Calculated properties

HSE06 gives full-Heusler MnRu2Sb a density of electronic states g(E) within roughly 0.2 eV on either side of the Fermi level of 0.320 states/eV per atom, a spin polarisation near the Fermi level of 63.70 % and a maximum local spin moment of 4.153 μB. Experimentally, it has an ordered moment of 4.4 μB (for Mn, neutron diffraction).

PET-MAD-S 1.6 (machine-learned potential) predicts that Rh2CuAl4 (P4/mmm) has a bulk modulus K of 139 GPa.

PET-OMat-S (machine-learned potential) gives niobium cobalt silicide (NbCo3Si4) (R3, #146) a volume per atom of 13 Å3/atom.

HSE06 predicts that Ca2Sn4Se5S (Cmmm) has an alloy formation enthalpy from the I4/mmm parent compounds CaSn2S3 and CaSn2Se3 of -0.674 meV atom⁻¹.

HSE06 gives intermetallic PdCuSc2 (Fm-3m, #225) a density of electronic states g(E) within roughly 0.2 eV on either side of the Fermi level of 0.545 states/eV per atom and a ⟨v_F⟩ of 6.707 10⁵ m/s.

HSE06 gives scandium gallium arsenide (Sc4GaAs5) (Imm2, #44) (lattice parameters set to In4GaAs5 values) a calculated energy gap of 2.0 eV.

BEEF-vdW predicts that Ag2HgSnS2Se2 (Fmm2) (-2.4% biaxial strain in the (001) plane) has a total energy per atom referenced to zero strain of 3.810 meV atom⁻¹ and a mean in-plane stress (negative in compression) of -0.906 GPa.

HSE06 predicts that Cd3ZnSe4 (Amm2) has a unit-cell parameter a of 4.258 angstrom, a length of lattice vector b of 8.535 angstrom, a cell length c of 12.09 angstrom, a density of 5.431 g/cc, a mean NN distance of 2.567 angstrom and a shortest Se nearest-neighbour distance of 2.497 angstrom.

PBEsol predicts that NbNi5 (F-43m) (at 4 GPa) has a volume per atom of 11 Å3/atom.

HSE06 gives calcium palladium silicide (CaPdSi) (P4/nmm, #129) (remark: without LO-TO splitting) a highest Γ-point phonon frequency of 282 1/cm.

r²SCAN gives niobium molybdenum oxide (Nb2MoO8) (P1, #1) ((001) plane strained biaxially by +1.6%) a unit-cell parameter a of 3.916 angstrom, a length of lattice vector b of 4.046 angstrom, a cell length c of 10.17 angstrom, a density of 4.304 g/cc, a mean NN distance of 1.823 angstrom and a shortest O nearest-neighbour distance of 1.715 angstrom.

PBEsol gives intermetallic TaWPt6 (P-6m2, #187) a bulk modulus K of 302 GPa.

PET-OMat-S (machine-learned potential) gives intermetallic HfZrIn (P4/nmm, #129) ((110) plane strained biaxially by -3.6%) a volume per atom of 22 Å3/atom.

HSE06+D3 predicts that H2HgF4 (C2/m, #12) (at a pressure of 3 GPa) (remark: doubtful: two programs disagree under rVV10) has a calculated direct band gap of 4.511 eV.

HSE03 predicts that intermetallic Zr2AuAg (Cmmm, #65) (lattice parameters set to Zr2AuZn values) (remark: without LO-TO splitting) has a highest Γ-point phonon frequency of 230 1/cm.

PBEsol gives Mg4TeO3 (P63mc, #186) an electron band mass of 0.24 mₑ.